Simulation summary

Calculations on the (100) face of Nb8Ni (space group I4/mmm) (9.6 Å thin film) with HISS yield a vacuum work function of 3.59 eV. Calculations on Nb substituting for Ti in TiCoPtAl (space group R3m) (1 in 8) with r2SCAN (remark: doubtful) yield a theoretical largest gap near E_F of 0.218 eV. Calculations on In replacing Ge in Ag2GeSiTe4 (space group Fmm2) (1/4 substitution) with r2SCAN yield a substitution energy E_sub of -0.81 eV. Calculations on a neutral missing Se atom (site 4 of 7) in BaAl4Se7 (space group Pc) (24-atom cell, chemical potentials of the pure elements) with MACE-MPA-0 (machine-learned potential) yield a formation energy E_f of 2.94 eV. With r2SCAN, we obtain for Ti4AgC3 (space group P63/mmc) a DOS near E_F (about ±0.4 eV) of 0.431 states/eV per atom. Calculations on the (100) face of Au3Al2 (space group Pnma) (11.9 Å thin film) with HSE06 (remark: doubtful) yield a vacuum work function of 4.38 eV. With AM05, we obtain for the (010) face of AuZn5 (space group P21/m) (12.0 Å thin film) (remark: doubtful) a DOS near E_F (about ±0.2 eV) of 0.261 states/eV per atom. With PBEsol, we obtain for the (010) face of Ti2HfMoC4 (space group C2/m) (4.6 Å thin film) a specific surface energy of 3.62 J/m². With HSE06, we obtain for Sc2TaNbO8 (space group C2) an a of 6.768 Å, a b of 10.59 Å and a length of lattice vector c of 4.923 Å. With SOGGA, we obtain for I replacing S (site 2 of 3) in ordered ReS1.5Te0.5 (space group P-1) (1/18 substitution) a total spin magnetic moment of the cell of 0.998 Bohr magnetons and a largest local spin magnetic moment μ_spin of 0.451 Bohr magnetons. With r2SCAN, we obtain for Co replacing Al (site 1 of 3) in ScAl2N3 (space group P-6m2) (1/12 substitution) a total spin magnetic moment of the cell of 2 Bohr magnetons and a largest local spin magnetic moment μ_spin of 1.666 Bohr magnetons. Calculations on LaPtGe3 (space group I4mm) with HISS yield a theoretical electronic band gap of 0.00 eV. With OFR2, we obtain for Ta4GeS7 (space group R3m) (long dopant–dopant distance) a DOS near E_F (about ±0.4 eV) of 0.525 states/eV per atom. Calculations on a neutral missing Ni atom (site 1 of 2) in CuNi2GeO6 (space group R3) (40-atom simulation cell) with r2SCAN (remark: doubtful: the cells may be in different spin or electronic states, so their differences needn't come from the stated change) yield a spin polarisation near the Fermi level of -4.71 % and a total spin magnetic moment of the cell of 13.03 Bohr magnetons. Calculations on ZrTiI4 (space group Cm) with r2SCAN+D3(BJ) yield an atomic volume of 31.1 Å³/atom. Calculations on the (001) face of GdLuO3 (space group Pnma) (5.6 Å thin film) with HSE06 yield an ionization potential of 6.32 eV. With PET-MAD-S 1.6 (machine-learned potential), we obtain for a neutral S-on-Se antisite in Ge4S2SeTe (space group R3m) (32-atom cell, chemical potentials of the pure elements) a formation energy E_f of -0.02 eV. Calculations on CsAuF6 (space group R-3m) with HSE12 yield a theoretical smallest direct gap of 5.319 eV. With HSE06, we obtain for the (100) surface of BiMnO3 (space group Pnma) (11.2 Å film) a largest local spin magnetic moment μ_spin of 3.526 Bohr magnetons. With r2SCAN+D3(BJ), we obtain for the (110) face of Zr2ZnIn (space group P4/mmm) (4.3 Å thin film) a DOS near E_F (about ±0.2 eV) of 1.603 states/eV per atom. Calculations on the (10-10) surface of Y3As2Bi (space group P-3m1) (14.3 Å film) with SevenNet-0 (machine-learned potential) yield a specific surface energy of 1.30 J/m². Calculations on the (010) face of Sr3Cu2Ge3 (space group Cmcm) (11.4 Å thin film) with r2SCAN yield a DOS near E_F (about ±0.2 eV) of 0.691 states/eV per atom. Calculations on In replacing Bi (site 1 of 2) in La8SnBi4Te3 (space group R-3m) (1/8 substitution) with HSE06 yield a substitution energy E_sub of 1.79 eV. Experimentally, Fe3Ga (Fm-3m) has an ordered moment of 1.7 μB (for Fe). Calculations on D019 Fe3Ga with optPBE-vdW yield a DOS near E_F (about ±0.4 eV) of 0.821 states/eV per atom, a spin polarisation near the Fermi level of -18.10 % and a largest local spin magnetic moment μ_spin of 2.229 Bohr magnetons.